DFT results

## Pt2SSe3 in Cm, -1.6% biaxial strain in the (100) plane
PBE+D3(BJ) results
longest distance from S to its first shell of neighbours: 2.419 Å
strain normal to the (100) plane: 2.459 %

## cubic BiCa₆N₂Si in Fm3̄m
DFT-PBEsol results
Poisson's ratio (Hill average): 0.196
longitudinal speed of sound in a polycrystal: 5.667 km/s
transverse speed of sound in a polycrystal: 3.486 km/s
elastic Debye temperature: 408.7 K

## Si3N4 in Fd-3m, on the lattice of Ge3N4
DFT-PBEsol results
calculated band gap: 2.62 eV
expt.: unstrained Si3N4 (amorphous): band gap 5.0 eV (approximate value)

## tetragonal S₂SnZn in P4mm
rev-vdW-DF2 results
energy of formation: -0.40 eV per atom

## monoclinic CdO₆PbS₂ in Pm
DFT-PBEsol results
volume: 13.5 Å³ per atom

## triphylite (lithium ferrophosphate), (001) biaxial strain, ε = -2%
DFT-PBEsol results
remark: not the ground state
lattice constant a: 10.03 Å
lattice constant b: 5.845 Å
lattice constant c: 4.745 Å
density: 3.768 g/cm³
mean distance to the nearest neighbour: 1.687 Å
shortest distance from P to its first shell of neighbours: 1.531 Å
expt.: LiFePO4 (olivine, Pnma): a = 10.322, b = 6.003, c = 4.686 Å (Pnma setting, powder XRD refinement, on the paper's own axes); unstrained LiFePO4 (olivine, Pnma): density 3.6 g/cm³ (theoretical density)

## CoAu2InSb in P3m1
WC results
density of states within about 0.2 eV of the Fermi level: 1.075 states/eV per atom
spin polarisation near the Fermi level: -64.49 %
largest spin moment on one atom: 1.620 μB

## tetragonal Fe₄Ni₇Pt₅ in P4̄m2, sheared by +1.5% between the [100] and [001] axes
EAM (force field) results
energy relative to the unstrained cell: 0.758 meV/atom
shear stress: 1.361 GPa

## trigonal Al₄As₅Ga₂P in P3m1
SCAN results
hole mass (harmonic mean over directions): 0.241 m_e

## Co3O4 in Fd-3m, +4.5% biaxial strain in the (001) plane
DFT-PBE results
remark: doubtful
energy relative to the unstrained cell: 15.60 meV/atom
mean in-plane stress, positive in tension: 6.815 GPa

## rock-salt PbSe in Fm-3m
GW (G0W0 from PBE) results
calculated smallest direct gap: 0.584 eV
expt.: smallest direct gap 0.29 eV (rocksalt, 300 K)

## rhombohedral ordered GaP₀.₄As₀.₆ in R3m, uniaxial [112̄0] strain of +1.5%
GFN1-xTB (tight binding) results
energy relative to the unstrained cell: 1.395 meV/atom
uniaxial stress, positive in tension: 1.263 GPa

## tetragonal BiO₆Sr₂Ti in P4/mmm
DFT (r2SCAN) results
density of states within about 0.2 eV of the Fermi level: 0.085 states/eV per atom

## CdZn4S5 in R3m, +2% uniaxial strain along [0001]
Stillinger-Weber (force field) results
volume: 20.9 Å³ per atom

## tetragonal manganese distannide in I4/mcm, (100) biaxial strain, ε = -1.5%
DFT-PBEsol results
density of states within about 0.2 eV of the Fermi level: 0.556 states/eV per atom
spin polarisation near the Fermi level: -33.72 %
largest spin moment on one atom: 2.103 μB
mean in-plane stress, positive in tension: -3.657 GPa
expt.: unstrained MnSn2 (I4/mcm): ordered moment 2.33 μB (for Mn)

## monoclinic Hf₅Nb₃ in Pm, pressure: 10 GPa
DFT (LDA) results
longest distance from Hf to its first shell of neighbours: 3.078 Å
change in volume: -6.451 %

## MoReTe₄, sheet
DFT (LDA) results
remark: doubtful: it includes the strain energy of another functional's geometry
energy of formation: -0.03 eV per atom

## 1:2 ordered perovskite barium magnesium niobate, uniaxial [0001] strain of -3.6%
DFT (r2SCAN) results
calculated band gap: 3.11 eV

## trigonal SSeZr in P3m1
MACE-MPA-0+D3(BJ) (machine-learned potential) results
lowest optical phonon at the zone centre (negative if imaginary): 130.3 cm⁻¹

## hexagonal MoN₂Ti in P6̄m2
DFT-PBEsol results
volume: 9.7 Å³ per atom

## trigonal lanthanum aluminum oxide in P3m1, fixed LaScO₃ cell
DFT-PBEsol results
calculated band gap: 1.97 eV
expt.: unstrained LaAlO3 (R-3c): band gap 5.6 eV (single crystal, optical measurement)

## orthorhombic barium fluoride in Pnma, fixed PbF₂ cell
DFT-PBEsol results
mean electron mass: 0.69 electron masses

## SnO2 in P3221
HSE06@PBE results
calculated band gap: 3.28 eV
expt.: SnO2 (P42/mnm): band gap 3.64 eV

## rhombohedral Ga₂LaO₆Y in R32, pressure: 15 GPa
DFT (LDA) results
hole mass (harmonic mean over directions): 1.513 m_e

## orthorhombic Re₂ScTaV₂ in Imm2, sheared by +3.38% between the [001] and [010] axes
DFT-PBEsol results
mean distance to the nearest neighbour: 2.674 Å
shortest distance from Sc to its first shell of neighbours: 2.961 Å
longest distance from Sc to its first shell of neighbours: 3.203 Å

## monoclinic AlBrCuI₃ in Cm, pressure: 0.5 GPa
GLLB-SC results
calculated smallest direct gap: 2.154 eV

## Na2Zn2CSe in P4mm
DFT-PBEsol results
elastic constant C13: 0.03 GPa
elastic constant C33: 34.46 GPa
elastic constant C44: 14.72 GPa
Poisson's ratio (Hill average): 0.186
longitudinal speed of sound in a polycrystal: 3.730 km/s
transverse speed of sound in a polycrystal: 2.317 km/s

## orthorhombic AgCuSn₂ in Pmm2
DFT-PBEsol results
density of states within about 0.2 eV of the Fermi level: 0.370 states/eV per atom
mean Fermi velocity: 9.279 10⁵ m/s
Drude plasma energy (mean over directions): 7.337 eV
resistivity times mean free path, ρλ (mean over directions): 10.79 10⁻¹⁶ Ω m²

## rhombohedral C₅Hf₂Si₃ in R3m
DFT (LDA) results
remark: doubtful: it includes the strain energy of another functional's geometry
energy of formation: 0.41 eV per atom

## wurtzite zinc(II) sulfide in P6₃mc, initial structure: wurtzite
DFT-PBEsol results
energy of formation: -0.81 eV per atom
expt.: ZnS (sphalerite, F-43m): formation enthalpy -205.98 kJ/mol (298.15 K)

## MoSnS2Se2, sheet
hybrid DFT (HSE06) results
calculated band gap: 0.00 eV

## rhombohedral yttrium chromite in R3̄c
DFT-PBE results
calculated band gap: 1.57 eV